First-principles data

[hybrid DFT (HSE06)] cesium tin fluoride Cs4SnF6 (C2, #5): calculated energy gap = 5.2 eV
[r2SCAN+U] LiMn2O4 (Pm) (remark: the magnetic order is undecided): net magnetic moment μ = 1.0 μB/atom
[r2SCAN+rVV10] ytterbium lutetium telluride YbLu2Te4 (Cmmm, #65): theoretical density = 7.88 g cm⁻³, cohesive energy = 4.62 eV per atom, DOS at E_F = 0.661 per eV per atom
[r2SCAN+U] potassium iron oxide KFeO3 (I4_132, #214): maximum atomic magnetic moment μ_max = 2.70 Bohr magnetons, saturation magnetic polarisation J_s = 0.00 T, energy of the lowest non-ferromagnetic order relative to the ferromagnetic state = -20 meV per magnetic atom
[DFT (r2SCAN)] Mo2Al3 (P-3m1): mean atomic volume = 18 Å³/atom
[hybrid DFT (HSE06)] Ge2H3I3 (P1, #1): calculated energy gap = 2.6 eV
[r2SCAN+U] lithium vanadium oxide Li3V5O8 (P2, #3): maximum atomic magnetic moment μ_max = 2.11 Bohr magnetons, saturation magnetic polarisation J_s = 0.00 T, energy of the lowest non-ferromagnetic order relative to the ferromagnetic state = -157 meV per magnetic atom
[DFT (r2SCAN)] Zr4Co2Cd2In3 intermetallic (P2/m, #10): theoretical density = 7.88 g cm⁻³, signed distance to the hull of all other phases (positive above) = 30 meV per atom, cohesive energy = 4.09 eV per atom, DOS at E_F = 0.58 per eV per atom
[DFT (r2SCAN)] Ba3WO6 (P-1): calculated minimum direct band gap = 3.18 eV
[HSEsol] Li4BaSrTe4 (P2/m): net magnetic moment μ = 0.0 μB/atom
[r2SCAN+rVV10] LiGaS2 (I-42d): mean atomic volume = 20 Å³/atom [experiment: LiGaS2 (Pna21): volume 20.01 Å³/atom (diffraction)]
[DFT (r2SCAN)] Co6NiRh intermetallic (Fm-3m, #225): heat of formation = 0.0 eV per atom